In experiments on MnWO4 (P2/c), the highest zone-centre phonon is 885 cm⁻¹ (Raman and IR spectroscopy). r2SCAN0 gives manganese tungstate (MnWO₄) in No. 13 (remark: without LO-TO splitting) a highest phonon wavenumber at q = 0 (without LO–TO splitting) of 930 cm^-1. As measured, CuAs2O4 (P42/mbc) has a highest zone-centre phonon of 810 cm⁻¹ (micro-Raman). BEEF-vdW predicts that trippkeite (copper(II) metaarsenite) (remark: without LO-TO splitting) has a highest phonon wavenumber at q = 0 (without LO–TO splitting) of 716 cm^-1. optB88-vdW predicts that rocksalt lanthanum monosulfide in No. 225 (remark: without LO-TO splitting) has a highest phonon wavenumber at q = 0 (without LO–TO splitting) of 259 cm^-1. BEEF-vdW predicts that bismuthinite (Bi2S3) in Pnma (remark: without LO-TO splitting) has a highest phonon wavenumber at q = 0 (without LO–TO splitting) of 289 cm^-1.